[GGA-PBEsol] MgZnO2 (space group P3m1), under uniaxial strain of +3% in the [11-20] direction, other dimensions fixed: theoretical minimum direct band gap = 1.586 eV [experimental value: MgZnO2 (alloy, P63mc): band gap 4.5 eV (film)]
[PET-OMat-S (machine-learned potential)] KAlSTe (space group I2_12_12_1) (remark: without LO-TO splitting): top zone-centre optical mode = 413 cm⁻¹
[GGA-PBEsol] Mg2HgO3 (space group P2/m): mean density of states in a window of roughly ±0.4 eV centred on EF = 0.144 states/eV per atom
[GGA-PBEsol] Ba3GeSe4 (space group P4/mmm): optical transition energy (median) = 3.336 eV
[r²SCAN] TaAlGe (space group I4mm): mean density of states in a window of roughly ±0.2 eV centred on EF = 0.740 states/eV per atom, average Fermi velocity = 3.936 10⁵ m/s
[HSE] Ta2Mo3 (space group I4/mmm): theoretical band gap = 0.00 eV
[r2SCAN+D3(BJ)] InSH (space group Pm): atomic volume = 22.2 A^3/atom
[r²SCAN] InGa2AuP4 (space group P-42m): mean density of states in a window of roughly ±0.2 eV centred on EF = 0.409 states/eV per atom
[r²SCAN] MgNi2O3 (space group C2/m): unit cell dimension a = 5.134 Å, lattice constant b = 8.891 Å, lattice parameter c = 5.108 Å, ρ_calc = 5.735 g/cm³, mean nearest-neighbor separation = 2.086 Å, conventional unit cell angle β = 109.6 deg
[r²SCAN] Fe5Sn7 (space group I4mm): theoretical band gap = 0.00 eV
[DD-RSH-CAM] Mg2Al2Se5 (space group P-3m1), 2 GPa: theoretical band gap = 2.70 eV
[PET-OMat-S (machine-learned potential)] PuCo2 (space group Fd-3m): E_form = -0.01 eV atom⁻¹
[r2SCAN+rVV10] HfPt2Se5Te (space group P3m1): unit cell dimension a = 3.758 Å, lattice parameter c = 17.19 Å, ρ_calc = 8.616 g/cm³, mean nearest-neighbor separation = 2.587 Å, minimum first-shell distance around Hf = 2.648 Å, longest Hf–X distance (X = first-shell neighbor) = 2.866 Å
[r²SCAN] AlV3C2N2 (space group P-6m2) (remark: doubtful): E_form = -0.66 eV atom⁻¹
[HSE] CoPd3 (space group Cmmm): mean density of states in a window of roughly ±0.2 eV centred on EF = 0.386 states/eV per atom, spin polarization around the Fermi energy = -45.86 %, maximum site-projected spin moment = 2.492 μ_B [experimental value: CoPd3 (alloy, Fm-3m): ordered moment 2 μB (for Co, neutron diffuse scattering)]
[r2SCAN+D3(BJ)] MgSiO3 (space group P21/c): electron effective mass m* = 0.44 m_e